Crystal & Symmetry & measured & Functional & Volume [Å³/atom] \\
\hline
tetragonal zirconium beryllium phosphide (ZrBeP$_2$) & I-42d, tetragonal & - & DFT-r2SCAN & 20.6 \\
orthorhombic strontium calcium tin oxide (SrCaSn$_2$O$_6$) & Pmc2$_1$, orthorhombic & - & DFT-HSE06 & 12.8 \\
rock-salt tin(II) selenide & Fm-3m, cubic & volume 27.27 Å³/atom (diffraction) & HSEsol & 26.2 \\
monoclinic Ni$_2$O$_3$ (dinickel trioxide) & P2$_1$/m, monoclinic & - & r²SCAN+U & 10.1 \\
Mg8TiSn7N16 & Pmc21 & - & DFT-r2SCAN & 13.7 \\
tetragonal lithium bismuth selenide (LiBiSe$_2$) & P4$_1$2$_1$2, tetragonal & - & r²SCAN+rVV10 & 24.1 \\
tetragonal ruthenium zinc silicide (Ru$_4$ZnSi$_3$) & P4/mmm, tetragonal & - & DFT-r2SCAN & 12.5 \\
tetragonal intermetallic Cu$_7$Be$_6$ & P4/m, tetragonal & - & DFT-r2SCAN & 9.7 \\